Computed values

1. ZrAl (Cmcm, #63), in the ZrSi lattice: DFT-r2SCAN (remark: doubtful) avg. Fermi velocity vF 4.109 10⁵ m/s
2. La2AgIn3 (P3m1, #156), at 1.5 GPa: DFT-PBEsol min. optical phonon freq. at Γ (imag. as negative) 79.38 cm⁻¹
3. ZrAuAl (P63mc): r²SCAN-L DOS near EF (about ±0.2 eV) 0.293 states/eV per atom
4. MnRu4Ga3 (R-3m, #166): r²SCAN+rVV10 (remark: not the ground state) DOS near EF (about ±0.2 eV) 0.674 states/eV per atom, spin polarization around the Fermi energy 42.28 %, maximum site-projected spin moment 3.172 μB
5. Sr2SbSnP (P2_1/m, #11): DFT-PBEsol min. optical phonon freq. at Γ (imag. as negative) 43.49 cm⁻¹
6. SnCd2Zn3Te6 (P3m1, #156): DFT-PBEsol directional harmonic mean hole mass ⟨1/mh*⟩⁻¹ 0.479 m₀
7. FrRb2TaO4 (I-42m, #121), (001) plane strained biaxially by +1%: PET-MAD-S 1.6 (machine-learned potential) strain-induced change in total energy 0.548 meV atom⁻¹, mean in-plane stress (negative in compression) 0.400 GPa
8. GeInF5 (C2/c, #15), in the GeBiF5 lattice: DFT-r2SCAN average nearest-neighbor distance 2.004 Å, mean distance between the indium site and the 6 closest atoms 2.140 Å
9. Sb3S2 (I4/mmm, #139): rVV10 mean atomic volume 26.0 Å³ per atom
10. TiRuAuSn (I-4m2, #119): DFT (LDA) ΔHf -0.30 eV/atom
11. Pt2NiCuAl2 (R3m, #160), applied [1-100]–[11-20] shear of +2.25%: PET-OMat-S (machine-learned potential) (remark: without LO-TO splitting) top zone-centre optical mode 315 cm⁻¹
12. In3GaSe4 (R3m, #160), +1.6% axial strain in the [11-20] direction: r²SCAN+D3(BJ) (remark: without LO-TO splitting) top zone-centre optical mode 260 cm⁻¹
13. GdSc3In2N6 (P3m1, #156): DFT-r2SCAN directional harmonic mean hole mass ⟨1/mh*⟩⁻¹ 0.443 m₀, maximum site-projected spin moment 6.763 μB
14. KLaSe2 (R-3m, #166): DFT-HSE06 calculated Eg 3.03 eV
15. In4Al3As2Sb5 (R3m), +1% uniaxial strain along [0001]: DFT-r2SCAN average lateral strain -0.221 %
16. CdSb2 (P4_32_12, #96): DFT-HSE06 average electron effective mass 0.12 m₀
17. TiAgAl6 (P4/mmm, #123): DFT-r2SCAN mean atomic volume 16.0 Å³ per atom
18. ilmenite-type MgTiO3, -3% axial strain in the [0001] direction: DFT-PBEsol mean atomic volume 10.0 Å³ per atom; vs expt.: unstrained MgTiO3 (R-3): volume 10.25 Å³/atom (diffraction)
19. BaIn5 (P6/mmm): PET-OMat-S (machine-learned potential) C44 9.29 GPa, Poisson's ratio (Hill) 0.395
20. Rb4SSe (P4/mmm, #123), (001) plane strained biaxially by +0.5%: DFT-HSE06 min. optical phonon freq. at Γ (imag. as negative) 45.18 cm⁻¹
21. W3Ru (Immm, #71): DFT (LDA) (remark: doubtful: it includes the strain energy of another functional's geometry) ΔHf 0.17 eV/atom
22. KNa4CuO2Se (P4/mmm, #123), -3% axial strain in the [001] direction: r²SCAN+rVV10 strain-induced change in total energy 5.985 meV atom⁻¹, uniaxial normal stress (compression negative) -3.296 GPa
23. BaAg3Ge (I4mm): PET-OMAD-S (machine-learned potential) min. optical phonon freq. at Γ (imag. as negative) 27.88 cm⁻¹
24. Cs2AlF5 (P4/mmm, #123): PET-MAD-S 1.6 (machine-learned potential) Hill-averaged shear modulus GH 17.41 GPa, Young's modulus (Voigt–Reuss–Hill average) 44.15 GPa, C11 55.30 GPa, C12 6.82 GPa, C13 22.90 GPa, C33 84.45 GPa
25. Pt2PdSn (P4/mmm, #123): MACE-MPA-0 (machine-learned potential) mean atomic volume 16.7 Å³ per atom
26. Sr6SnPbNF (F-43m, #216): GW (G0W0 from r²SCAN) calculated minimum direct energy gap 0.538 eV
27. CdGa2SiO6 (P-3m1, #164): rVV10 (remark: without LO-TO splitting) top zone-centre optical mode 780 cm⁻¹
28. Y3CuPbS7 (P63): DFT-r2SCAN min. optical phonon freq. at Γ (imag. as negative) 41.93 cm⁻¹
29. BaPt2Al2 (I4/mmm, #139), in the BaPt2Zn2 lattice: DFT (LDA) calculated Eg 0.00 eV
30. Hf2TaNbN4 (P3m1): DFT-PBEsol bulk modulus B0 312 GPa
31. Cr2In (I4/mmm, #139): DFT (LDA) mean atomic volume 13.7 Å³ per atom
32. In3AlN2As2 (R3m, #160): r²SCAN+SOC (remark: doubtful: it includes the strain energy of another functional's geometry) ΔHf -0.12 eV/atom